| Compound | Symmetry | Case | Theory | Remark | Result | observed |
|---|---|---|---|---|---|---|
| FeNi₂O₄ | Fd3̄m | +1.6% equibiaxial strain in (001), other strain components zero | PBEsol | doubtful | density of states within about 0.4 eV of the Fermi level 0.858 states/eV per atom | - |
| w-boron nitride | - | under uniaxial strain of +1.5% in the [0001] direction, other dimensions fixed | MACE-MPA-0 (machine-learned potential) | - | energy relative to the unstrained cell 3.832 meV/atom; uniaxial stress, positive in tension 13.61 GPa | - |
| BaSnO₃ (barium metastannate) | Pm3̄m | with the lattice vectors of BaFeO₃ | PBEsol | - | bulk modulus 328 GPa | unstrained BaSnO3 (Pm-3m): bulk modulus = 145.8 GPa (polycrystal, 95% dense, ultrasonic pulse-echo) |
| cubic strontium titanium trioxide | - | ε_biax = -3% in the (111) plane | PBE | - | volume 11.8 Å³/atom | unstrained SrTiO3 (Pm-3m): volume = 11.91 Å³/atom (diffraction) |
| AuGaTe₂ | I4/mcm | with the lattice vectors of InGaTe₂ | LDA | - | density of states within about 0.4 eV of the Fermi level 0.892 states/eV per atom | - |
| Rh₂NiCu₂Al₅ | C2/m | - | SevenNet-0 (machine-learned potential) | - | bulk modulus 133 GPa | - |
| SnSi7 | P-43m | - | r2SCAN | - | volume 21.7 Å³/atom | - |
| NbN (niobium(III) nitride) | Fm3̄m | - | vdW-DF-C09 | - | density of states within about 0.2 eV of the Fermi level 0.492 states/eV per atom | - |
| ordered W₀.₇₅Mo₀.₂₅S₂ | Imm2 | ε_biax = +2.25% in the (010) plane | PBE+D3(BJ) | - | volume 18.0 Å³/atom | - |
| ordered Mg₀.₅Zn₀.₅O | Ima2 | - | SevenNet-l3i5 (machine-learned potential) | - | energy of formation -2.02 eV/atom | - |
| ZnSnS2 | P4mm | - | LDA | - | energy of formation -0.48 eV/atom | - |
| Fe3Co5B4 | Amm2 | +1% uniaxial strain along [010] | PBE | - | lattice constant a 7.117 Å; lattice constant b 4.255 Å; lattice constant c 7.008 Å; density 7.909 g/cm³; mean distance to the nearest neighbour 2.100 Å; shortest distance from Fe to its first shell of neighbours 2.142 Å | - |
| ordered Ga₀.₅Al₀.₅As₀.₅P₀.₅ | I2₁2₁2₁ | - | r2SCAN | - | transverse speed of sound in a polycrystal 3.604 km/s; elastic Debye temperature 427.8 K | - |
| InTe (indium(II) telluride) | P6₃/mmc | - | PBE+D3(BJ) | - | bulk modulus 45 GPa | InTe (I4/mcm): bulk modulus = 28.7 GPa (high-pressure diffraction) |
| elemental bismuth-IV | - | +1.6% equibiaxial strain in (001), other strain components zero | PBE | - | density of states within about 0.2 eV of the Fermi level 0.522 states/eV per atom | - |
| ZrHf₂Nb | Pmm2 | - | PBE | - | density of states within about 0.2 eV of the Fermi level 1.200 states/eV per atom; mean Fermi velocity 3.064 10⁵ m/s | - |
| ordered NbAs₀.₂₅P₀.₇₅ | C2 | ε_biax = -1% in the (010) plane | PBEsol | - | energy relative to the unstrained cell 4.030 meV/atom; mean in-plane stress, positive in tension -3.789 GPa | - |
| ordered AlAs₀.₅Sb₀.₅ | F4̄3m | - | LDA | - | hole mass (harmonic mean over directions) 0.167 m_e | - |
| Hf₂ZrSiO₈ | I4̄m2 | with the lattice vectors of Hf₂TiSiO₈ | LAK | - | mean electron mass 0.68 m_e | - |
| Cu2InAlSe4 | I-4 | - | PBEsol | - | energy of formation -0.50 eV/atom | - |
| ordered Si₀.₆₂₅Ge₀.₃₇₅ | P4̄3m | uniaxial strain ∥ [110]: -2.25% | SevenNet-0 (machine-learned potential) | - | lowest optical phonon at the zone centre (negative if imaginary) 118.0 cm⁻¹ | - |
| HfZr2Nb2N5 | R3m | at 8 GPa | r2SCAN | - | volume 11.1 Å³/atom | - |
| ordered Zn₀.₅Cd₀.₅Te | P4̄m2 | +3.6% equibiaxial strain in (001), other strain components zero | PET-OMat-S (machine-learned potential) | without LO-TO splitting | top optical phonon 146 cm-1 | - |
| LiAuO | Fddd | uniaxial strain ∥ [100]: -1.5% | MACE-MPA-0 (machine-learned potential) | - | energy relative to the unstrained cell 0.817 meV/atom; uniaxial stress, positive in tension -1.314 GPa | - |